When AlGaNAs (space group Pmm2, No. 25) is calculated with PBE+D3(BJ), the volume is 16.2 Å³ per atom.
When YAlO₃ (space group R32, No. 155) is calculated with GGA-PBE, the density is 4.674 g/cm³, the mean distance to the nearest neighbour is 2.025 Å, the lattice constant a is 5.379 Å, the lattice constant c is 13.94 Å and the mean distance from the Al site to its 6 nearest neighbours is 1.997 Å. When YAlO3 (orthorhombic, Pnma) is measured, the density is 5.35 g/cm³ (single crystal, undoped).
We ran r²SCAN on Li₂MgPb (space group P6₃/mmc, No. 194) (biaxial ε∥ = +1.2%, (101̄0) plane) and found that its volume is 23.2 Å³ per atom. As measured, unstrained Li2MgPb (Fm-3m) has a volume of 19.49 Å³/atom (diffraction).
We ran GGA-PBE on BAlN₂ (space group P3m1, No. 156) (remark: without LO-TO splitting) and found that its top optical phonon is 1003 cm⁻¹.
When In₂Ga₅P₇ (space group R3m, No. 160) (ε_[11̄00] = +1.5%, uniaxial) is calculated with GGA-PBEsol, the lattice constant a is 3.970 Å, the lattice constant c is 67.50 Å, the density is 4.342 g/cm³, the mean distance to the nearest neighbour is 2.376 Å, the shortest distance from In to its first shell of neighbours is 2.479 Å and the longest distance from In to its first shell of neighbours is 2.538 Å.
When Nb₂O₅ (space group Cmmm, No. 65) (ε_[100] = +1.6%, uniaxial) is calculated with SevenNet-0 (machine-learned potential), the energy relative to the unstrained cell is 2.128 meV/atom and the uniaxial stress, positive in tension is 2.983 GPa.
We ran PET-OMat-S (machine-learned potential) on Zn6SSe2Te3 (space group P3m1) and found that its elastic constant C44 is 20.56 GPa.
When 2H-SiC (ε_biax = +1.5% in the (0001) plane, all other strains zero) is calculated with LDA, the mean electron mass is 0.36 electron masses. Experiment gives unstrained SiC (phase not stated) an electron mass of 0.6 m_e (mean value).
When TiSi₂O₆ (space group C222, No. 21) (ε_[010] = -1.6%, uniaxial) is calculated with GGA-PBEsol, the theoretical band gap is 4.13 eV.
We ran RPBE on Ca₃Ce₃CdPb (space group R3̄m, No. 166) and found that its net moment is 0.49 μB per atom.
When ordered LuSb₀.₇₅P₀.₂₅ (space group Pm3̄m, No. 221) is calculated with revTPSS, the bulk modulus is 72 GPa.
We ran WC on Be₁₂Co (space group I4/mmm, No. 139) and found that its volume is 7.8 Å³ per atom.
We ran LDA on PtCd₄ (space group Ccce, No. 68) and found that its density of states within about 0.2 eV of the Fermi level is 0.392 states/eV per atom.
When B2 AlRu (space group Pm3̄m, No. 221) is calculated with r²SCAN, the density of states within about 0.2 eV of the Fermi level is 0.772 states/eV per atom.
We ran r²SCAN on ScTaFeCo (space group P4mm, No. 99) and found that its density of states within about 0.2 eV of the Fermi level is 0.457 states/eV per atom, its mean Fermi velocity is 3.866 10⁵ m/s, its spin polarisation near the Fermi level is 62.10 % and its largest spin moment on one atom is 1.239 μB.
We ran rVV10 on ScBN₂ (space group Pmma, No. 51) and found that its mean electron mass is 0.35 electron masses.
When GdNiHg₂Ga₂ (space group Cmcm, No. 63) is calculated with PBE+U, the largest spin moment on one atom is 6.930 μB.
When ordered InP₀.₂₅As₀.₂₅Sb₀.₅ (space group P1, No. 1) is calculated with GGA-PBE, the energy of formation is -0.15 eV per atom.
When ordered WSe₁.₂₅Te₀.₇₅ (space group P3m1, No. 156) (biaxial ε∥ = -1.2%, (0001) plane) is calculated with PBE0@PBE, the theoretical band gap is 1.64 eV.
We ran PET-MAD-S 1.6 (machine-learned potential) on MoRu (space group Amm2, No. 38) and found that its energy of formation is 0.18 eV per atom.
We ran r²SCAN on Nb₅Mn₅Si₆ (space group P31m, No. 157) (at a pressure of 2 GPa) (remark: doubtful) and found that its volume is 14.5 Å³ per atom.
When TiO2-II (space group Pbcn) (+2.4% biaxial strain in the (010) plane, other dimensions held) is calculated with Buckingham (force field), the energy relative to the unstrained cell is 17.56 meV/atom and the mean in-plane stress, positive in tension is 11.07 GPa.
We ran MACE-MPA-0 (machine-learned potential) on VTiNbO₆ (space group Cm, No. 8) (biaxial ε∥ = +1.5%, (001) plane) and found that its energy relative to the unstrained cell is 3.786 meV/atom and its mean in-plane stress, positive in tension is 3.346 GPa.
When Sc₃AlO₆ (space group R3, No. 146) (at the lattice parameters of AlIn₃O₆) is calculated with GGA-PBE, the mean distance to the nearest neighbour is 2.049 Å and the mean distance from the Sc site to its 6 nearest neighbours is 2.193 Å.